crystal, space group, system, method, remark, result, experiment
Ni3Pt, "C2/m, #12", "uniaxially strained by +1% along [001], zero transverse strain", MEAM (force field), -, total energy per atom referenced to zero strain 1.206 meV per atom; uniaxial stress σ (positive in tension) 3.191 GPa, -
V3TiO8, "Cm, #8", biaxially strained by -3.6% in the (001) plane, r2SCAN, -, "electronic DOS in a window of about ±0.4 eV centered on the Fermi energy 0.249 states/eV per atom; spin polarization P close to the Fermi level 99.73 %; maximum spin magnetic moment on a single atom 1.235 μ_B; total energy per atom referenced to zero strain 32.47 meV per atom; average in-plane normal stress (+ tensile, − compressive) -11.73 GPa", -
ZnMgO2, "P3m1, #156", "uniaxially strained by +3% along [0001], zero transverse strain", PBEsol, -, min. optical phonon freq. at Γ (imag. as negative) 129.2 cm⁻¹; mean electronic dielectric constant ε_∞ 3.848, -
cubic perovskite lanthanum gallate, -, -, PBE, -, ρ 7.125 g/cm3; mean nearest-neighbour (NN) spacing 2.117 Å; lattice parameter a 3.911 Å; minimum distance from Ga to any other atom 1.955 Å, "LaGaO3 (perovskite, Pnma): density = 7.208 g/cm³ (from unit-cell volume)"
W2S3Se, -, "2D sheet, in-plane uniaxial ε = +1%, ⊥ shortest lattice translation, other dimensions kept constant", HSE06, -, calculated bandgap 2.4 eV, -
antifluorite sodium selenide, "Fm-3m, #225", uniaxial strain ε = -2% along [001], PBE, -, static relative permittivity 7, -
NiCoRu2Si8, "P2/m, #10", -, PET-OMat-S (machine-learned potential), -, K_0 157 GPa, -
Ge3Si, P3m1, -3% biaxial strain in the (0001) plane, B3PW91, -, calculated smallest direct gap 1.618 eV, -
ZnCdMg2O4, "P3m1, #156", "P3m1 ordering, 20% unlike pairs", MACE-MPA-0+D3(BJ) (machine-learned potential), -, energy relative to the P3m1 ordering with 40% unlike pairs 4.745 meV per atom, -
columbite titanium dioxide, -, biaxially strained by +0.75% in the (100) plane, PBE, -, average volume per atom 11 Å³ per atom, unstrained TiO2 (P42/mnm): volume = 10.41 Å³/atom (diffraction)
WZ indium arsenide, -, -, GFN1-xTB (tight binding), -, shear modulus (VRH average) 14.68 GPa; polycrystalline Young's modulus (Hill) 40.31 GPa; C11 73.50 GPa; C12 44.45 GPa; C13 37.87 GPa; C33 90.94 GPa, "InAs (F-43m): shear modulus = 28 GPa, Young's modulus = 74 GPa"
RbK5S6, "Amm2, #38", biaxially strained by -3% in the (100) plane, r2SCAN+D4, -, average volume per atom 30 Å³ per atom, -
Ge2VBiS5, "P3m1, #156", under 6 GPa pressure, rVV10, -, average volume per atom 20 Å³ per atom, -
GeHfO3, "Pm-3m, #221", keeping the GeTiO3 lattice, HSE06, -, calculated smallest direct gap 2.859 eV, -
CsFe2F7, I4/mcm, -, r2SCAN, -, net magnetic moment μ 0.0 Bohr magnetons per atom, -
PbSi4C5, "R3m, #160", biaxially strained by -1.2% in the (0001) plane, LDA, doubtful: the gap is so narrow that the bands may be inverted, electron effective mass 0.38 mₑ, -
MgZn3S4, P3m1, +3% biaxial strain in the (0001) plane, HSEsol, -, calculated bandgap 3.2 eV, "Zn0.75Mg0.25S (alloy, P63mc): band gap = 3.95 eV (film, 300 K, optical transmission)"
sylvanite (AgAuTe4), -, -, PBE+D3, doubtful: it includes the strain energy of another functional's geometry, ΔH_f 0.0 eV atom⁻¹, -
RuCo2Si6, "P-3m1, #164", -, PET-OMat-S (machine-learned potential), without LO-TO splitting, highest optical phonon frequency at Γ 356 cm⁻¹, -
WSeTe, -, "2D sheet, biaxially strained in plane by +1%", HSE06, -, calculated smallest direct gap 1.839 eV, -
TiSiO4 (titanium orthosilicate), "Cmmm, #65", -, PBE+U, -, calculated smallest direct gap 1.450 eV, -
HfZrO4 (HZO), "Pban, #50", -, PBE, -, lattice parameter a 5.108 Å; b 5.261 Å; lattice parameter c 5.108 Å; ρ 8.074 g/cm3; mean nearest-neighbour (NN) spacing 2.074 Å; shortest Zr nearest-neighbour distance 2.078 Å, -
HgCdSe2, "P-4m2, #115", biaxially strained by +1% in the (001) plane, PBE, -, "total energy per atom referenced to zero strain 0.612 meV per atom; average in-plane normal stress (+ tensile, − compressive) 0.343 GPa", -
TaNbC2, "P4/mmm, #123", -, PBE, -, ΔH_f -0.6 eV atom⁻¹, -